First-principles data

Q: What does DFT (LDA) give for Mo1 S1 Se1 Ti1 in P3m1 (+1.5% strain along the [11$\bar{2}$0] axis, no transverse cell relaxation)?
A: The density of states within about 0.2 eV of the Fermi level is 0.688 states/eV per atom, the mean Fermi velocity is 3.801 10⁵ m/s, the energy relative to the unstrained cell is 2.709 meV/atom and the uniaxial stress, positive in tension is 3.704 GPa.

Measurements on C1 Ta1 (Fm-3m) find a volume of 11.04 Å³/atom (diffraction).
Task: estimate the MACE-MPA-0 (machine-learned potential) result for C1 Ta1 in P6$_{3}$/mmc (starting from the NiAs-type structure).
Answer: volume 12 Å³/atom

Q: What does DFT (r2SCAN) give for S4 Sn1 W1 in Imma (uniaxial [010] strain of +1%)?
A: The calculated band gap is 0.0 eV.

Task: estimate the PBEsol0 result for Au2 Na2 Se1 Te1 in P4mm (under an applied pressure of 0.5 GPa) (remark: doubtful: the k-mesh, or the interpolation on it, may be too coarse).
Answer: calculated band gap 0.7 eV

Task: estimate the SevenNet-l3i5+D3(BJ) (machine-learned potential) result for In1 P1 (-1.2% (001) biaxial strain).
Answer: energy relative to the unstrained cell 2.611 meV/atom and mean in-plane stress, positive in tension -1.348 GPa

Task: estimate the r²SCAN+D3(BJ) result for B2 N1 P1 in P$\bar{6}$m2 (under an applied pressure of 2 GPa).
Answer: mean electron effective mass 0.12 m_e

Q: What does DFT-PBEsol give for InGaPAs in I212121 (-0.5% uniaxial strain along [010])?
A: The lattice constant a is 5.758 Å, the lattice constant b is 5.723 Å, the lattice constant c is 11.61 Å, the density is 5.044 g/cm³, the mean distance to the nearest neighbour is 2.443 Å and the shortest distance from Ga to its first shell of neighbours is 2.383 Å.

Task: estimate the LDA (VWN) result for hexagonal antiperovskite NaBa$_{3}$N (remark: doubtful).
Answer: density of states within about 0.2 eV of the Fermi level 0.782 states/eV per atom